Calculated properties

GGA-PBEsol predicts that ordered BiOI0.75Br0.25 (Pm) has a static dielectric constant of 27.7.
GGA-PBE predicts that the (11-20) ordered Cd0.5Hg0.5S0.5Se0.5 surface (R3m) (4.3 Å thin film) has a mean distance to the nearest neighbour of 2.530 Å, a distance between the film's outermost nuclei of 2.768 Å and a shortest distance between two atoms of 2.487 Å.
GGA-PBEsol predicts that FeMn3 (Pm-3m) has a bulk modulus of 315 GPa.
GGA-PBE gives the (110) surface of chalcopyrite AgInSe2 (I-42d) (6.6 Å film) a surface energy of 0.27 J/m2.
DFT-LDA predicts that the (100) Pd2CaAs2 surface (I4/mmm) (6.4 Å thin film) has a density of states within about 0.2 eV of the Fermi level of 0.402 states/eV per atom.
MACE-MPA-0 (machine-learned potential) predicts that ordered In0.5Ga0.25Al0.25Sb (P3m1) has a shear modulus (Hill average) of 20.98 GPa, a Young's modulus (Hill average) of 54.30 GPa, an elastic constant C11 of 72.23 GPa, an elastic constant C12 of 33.46 GPa, an elastic constant C13 of 24.41 GPa and an elastic constant C33 of 86.84 GPa.
vdW-DF gives the (001) surface of rock-salt ZrN (Fm-3m) (13.8 Å film) a theoretical band gap of 0.00 eV. Experimentally, bulk ZrN (NaCl type, Fm-3m) has a band gap of 0 eV (a metal, no gap).
GGA-PBE gives Ga_Ti in K2PtCl6-type TiRb2Cl6 (on 1 of 4 sublattice sites) a lattice constant a of 10.21 Å, a mean distance from the doped site to its 6 nearest neighbours of 2.390 Å and a change in volume per atom of -0.539 %.
GGA-PBEsol predicts that the (0001) surface of ilmenite-type MnNiO3 (R-3) (4.6 Å film) (remark: not the ground state; doubtful) has a net magnetic moment of 1.00 μB/atom.
GGA-PBE predicts that Si2CGe (Pmn2_1) has a density of states within about 0.4 eV of the Fermi level of 0.175 states/eV per atom.
WC predicts that Sn2CuAu (P-3m1) has a volume of 20.7 Å³/atom.
r²SCAN predicts that Cd substituting for Ga in GaAlAsSb (Pmm2) (1 in 8) (remark: doubtful) has a substitution energy of 0.82 eV.
DFT-LDA gives ordered In0.75Al0.125Ga0.125N (Cm) a formation energy of -0.57 eV/atom.
SevenNet-0 (machine-learned potential) gives HfNi2Si2 (I4/mmm) a volume of 13.6 Å³/atom.
GGA-PBEsol gives the (100) ordered In0.2Ga0.8 surface (P4/nbm) (11.4 Å thin film) a surface energy of 0.71 J/m2.
GGA-PBE gives the (11-20) surface of In3PAs2 (P3m1) (6.4 Å film) a theoretical band gap of 0.47 eV. Measurements on bulk In3PAs2 (alloy, F-43m) find a band gap of 0.7 eV (0 K, transmission edge and photoluminescence).